{"compound": "Sr2CuO3", "space_group": "Immm", "system": "(010) surface, 6.0 Å film", "method": "MACE-MPA-0 (machine-learned potential)", "surface formation energy [J m-2]": 1.03}
{"compound": "Hf2CO", "space_group": "#166", "system": "N dopant on an O site (NO), 14.3% N", "method": "DFT (PBE)", "unit-cell edge length a [Å]": 3.253, "c lattice constant [Å]": 16.07, "⟨d⟩ from the doped site to its 6 NNs [Å]": 2.318, "relative variation of the volume per atom [%]": -0.249}
{"compound": "rutile GeO2", "system": "(100) facet, 11.1 Å film", "method": "DFT (PBEsol)", "surface formation energy [J m-2]": 1.11}
{"compound": "CoCu", "space_group": "P-6m2", "system": "(11-20) surface, 7.4 Å film", "method": "RPBE", "electronic DOS in a window of about ±0.2 eV centered on the Fermi energy [states/eV per atom]": 1.013, "spin polarisation in the vicinity of the Fermi level [%]": -71.94, "maximum site-projected spin moment [Bohr magnetons]": 1.824}
{"compound": "PbBr2", "space_group": "#64", "system": "atomically thin sheet, 1 layer", "experiment": "bulk PbBr2 (Pnma): optical gap 3.97 eV (8 K, polarized reflectance)", "method": "rev-vdW-DF2", "calculated smallest valence-to-conduction band gap at the same k-point [eV]": 3.152}
{"compound": "Sc3AlN4", "space_group": "#12", "system": "(010) facet, 6.2 Å film", "method": "CHGNet 0.3.0 (machine-learned potential)", "remark": "doubtful: the cells may differ in a second way, such as a distortion that only some of them made, so their differences needn't come from the stated change", "surface formation energy [J m-2]": 1.39}
{"compound": "InAl2N3", "system": "(11-20) thin film, about 10 Å thick (on the ordered crystal's own axes)", "method": "DFT (r2SCAN)", "ionization potential (IP) [eV]": 5.32}
{"compound": "spinel Y2ZnSe4", "method": "DFT (r2SCAN)", "remark": "doubtful: it includes the strain energy of another functional's geometry", "ΔE_f [eV/atom]": -1.77}